Computed values

According to r²SCAN, MnCo3Ge2 [P-3m1] has a calculated band gap of 0.00 eV.
According to Boltzmann equation in r2SCAN, dysprosium tantalate (DyTaO4) [P-1, no. 2] has a share of the lattice thermal conductivity that is tunnelling between modes at 300 K by the Boltzmann equation in r2SCAN of 15.39 %, a ratio of the best direction's lattice thermal conductivity to the worst's at 300 K by the Boltzmann equation in r2SCAN of 1.83, a lattice thermal conductivity in its worst direction at 300 K by the Boltzmann equation in r2SCAN of 2.35 W/(m K), a mean width of the phonons, as a share of their frequency, at 300 K by the Boltzmann equation in r2SCAN of 2.44 % and a mean lattice thermal conductivity in r2SCAN at 300 K of 3.49 W/(m K).
At the r²SCAN level, ScTaC [Pmmn, no. 59] shows a product of λ and the phonons' mean square energy in r2SCAN of 433 meV² and a logarithmic mean energy of the phonons that couple in r2SCAN of 26.1 meV.
At the r²SCAN level, Fe3Ga4 [C2/m, no. 12] shows a volume of 13.7 Å³ per atom. As measured, Fe3Ga4 (C2/m) has a volume of 13.88 Å³/atom (diffraction).
At the r²SCAN level, Mg5FeRh6 [P4/mmm, no. 123] shows a bulk modulus of 139 GPa.
At the r2SCANh, of the electrons alone, at long wavelengths level, GaGeO3 [P-31m, no. 162] shows a birefringence of 0.024 and a refractive index of 1.866.
According to r2SCAN, for the best-conducting or the mean polarisation, anti-ThCr2Si2-type Er2BiO2 [I4/mmm, no. 139] has an energy of the lowest plasmon for the best-conducting or the mean polarisation of 2.37 eV.
At the r2SCAN+rVV10 level, rhombohedral aluminium carbide shows a lattice thermal conductivity along a at 300 K by the Boltzmann equation in r2SCAN of 29.52 W/(m K), a lattice thermal conductivity along b at 300 K by the Boltzmann equation in r2SCAN of 29.52 W/(m K), a lattice thermal conductivity along c at 300 K by the Boltzmann equation in r2SCAN of 28.82 W/(m K), a free path beyond which half of the heat is carried at 300 K by the Boltzmann equation in r2SCAN of 56.3 nm, a mean lattice thermal conductivity with one isotope of each element at 300 K by the Boltzmann equation in r2SCAN of 29.34 W/(m K) and a share of the heat-carrying phonons' scattering that is by four-phonon collisions at 300 K by the Boltzmann equation in r2SCAN of 3.9 %.